Calculated properties

Fe7Ta6 (No. 166) / SevenNet-l3i5 (machine-learned potential) / volume per atom 14.0 A^3/atom
β-Si3N4 (P63/m) / r2SCAN / volume per atom 10.4 A^3/atom [measured: volume 10.39 Å³/atom (150 K, diffraction)]
GeHf2O8Sn (No. 119) / MACE-MPA-0 (machine-learned potential) / volume per atom 12.7 A^3/atom
zinc-blende CdSe (F-43m) / Stillinger-Weber (force field) / volume per atom 27.7 A^3/atom [measured: CdSe (P63mc): volume 28.05 Å³/atom (diffraction)]
GeMg2O6Si (No. 146) / PBE / volume per atom 9.5 A^3/atom
MgO3Zn2 (No. 12) / SevenNet-l3i5 (machine-learned potential) / volume per atom 10.0 A^3/atom
Al4As2Ga2PSb3 (No. 6) / LDA / volume per atom 24.7 A^3/atom
Ge2HfO8Zr (No. 82) / PBE / volume per atom 10.7 A^3/atom
Cl4PdRb2 (No. 123) / PET-MAD-S 1.6 (machine-learned potential) / volume per atom 32.4 A^3/atom
Hf4O20STe3 (No. 6) / PBE / volume per atom 17.8 A^3/atom
Ag2Cl6Re (No. 148) / rev-vdW-DF2 / volume per atom 22.8 A^3/atom [measured: volume 23.19 Å³/atom (293 K, diffraction)]
CoPtNiAl3 (Amm2) / SevenNet-l3i5 (machine-learned potential) / volume per atom 12.9 A^3/atom